Simulation summary

With r²SCAN+rVV10, we obtain for Cu2ZnSnTeSe3 in Cm a volume of 24 Å³ per atom.
Calculations on NaPd3 intermetallic in Pm-3m, no. 221 with DFT-r2SCAN (remark: the magnetic order is undecided) yield a largest atomic moment of 0.17 μB, a magnetisation of 0.09 T, a size of the spin polarisation at Fermi level of 1 % and a lead of parallel spins over the best other order of 0.9 meV per magnetic atom.
Experiment gives BaMgSi (P4/nmm) a volume of 27.88 Å³/atom (diffraction). Calculations on BaMgSi in P4/nmm with optB86b-vdW yield a volume of 28 Å³ per atom.
With DFT-HSE06, we obtain for CaHf(PO4)2 in Pnma a formation energy of -3.0 eV per atom.
With DFT-r2SCAN, we obtain for Pr2PdHfO7 in Imma a density of 7.62 g/cm³ and an energy above competing phases of 12 meV/atom.
Calculations on a (1 1 0)-oriented surface of Ca2ZnN2 (calcium zinc nitride) in I4/mmm, no. 139 (slab: large) with RPBE yield an adsorption energy of N by RPBE of 1.38 eV.
Calculations on interstitial He in Hf4Nb6InSn4C8 in P2/m with DFT-r2SCAN yield a binding energy of one added He atom of -0.44 eV, a volume that one added He atom takes up of 8.6 Å³ and a change of the cell's net moment with one He atom added of 0.00 μB.
With DFT-r2SCAN, we obtain for a (1 0 0)-oriented surface of CaTa2O6 (calcium tantalum oxide) in Pbcn, no. 60 (against: InP) a semilocal ionisation energy of 4.07 eV and a semilocal electron affinity of -0.82 eV.
With DFT-r2SCAN, we obtain for K11Zr24N36 (potassium zirconium nitride) in P-31m, no. 162 a density of 5.05 g/cm³, an energy above competing phases of 11 meV/atom, a cohesive energy of 6.03 eV/atom and a states at Fermi level of 0.23 per eV per atom.
With DFT-r2SCAN, we obtain for Pd7Se6 (palladium selenide) in P4/mmm, no. 123 a shear modulus of 32 GPa and a Young's modulus of 86 GPa.
Calculations on Ta2WAu intermetallic in P4/nmm, no. 129 with DFT-r2SCAN yield a volume of 17 Å³ per atom.
Calculations on B2 CoAl with r²SCAN, from the Fermi surface yield a mean plasma frequency of 4.28 eV.